Computed values

DFT (r2SCAN) run on Hf2AlSi2(010) surface [Immm] finished: surface energy per unit area = 1.5 J m⁻²
r2SCAN+rVV10 run on SmSI-type HfNCl(0001) surface finished: electron affinity χ from a semilocal functional = 4.31 eV, semilocal IP = 6.79 eV
DFT (r2SCAN) run on Cd31MoSe32(100) surface [Pm-3m] finished: surface energy per unit area = 0.3 J m⁻²
DFT (r2SCAN) run on Sm2Sn2O7 [Fd-3m] finished: K_0 = 185 GPa; vs measured: bulk modulus 194 GPa (polycrystal, ultrasonic resonance)
r2SCAN+rVV10 run on La2Pt4ZnSi3 [P-4m2] finished: formation energy from the elements = -1.1 eV atom⁻¹
DFT (r2SCAN) run on WMoNiP3 [C2/m] finished: K_0 = 208 GPa
DFT (r2SCAN) run on FeAlGe [I4mm] finished: surface energy of the most stable facet and termination = 0.96 J m⁻², work function Φ for the most stable facet and termination = 4.26 eV
DFT (r2SCAN) run on Cr23C6-type Fe23B6 [Fm-3m] finished: crystal density = 7.44 g/cm³, energy relative to competing phases = 33 meV atom⁻¹, E_coh per atom = 5.10 eV atom⁻¹, electronic density of states at the Fermi level N(E_F) = 0.51 per eV per atom; vs measured: density 7.38 g/cm³ (cubic)
DFT (r2SCAN) run on CaTi2O4 [Cmcm] finished: V/N = 11 Å³/atom; vs measured: volume 10.87 Å³/atom (diffraction)
r2SCAN+rVV10 run on Cd7ZnTe8 [F-43m] finished: K_0 = 44 GPa
r2SCAN+rVV10 run on TmBiTe3 [R3m] finished: K_0 = 31 GPa
hybrid DFT (HSE06) run on FeGe15Te8Se8 [P1] finished: theoretical electronic band gap = 0.9 eV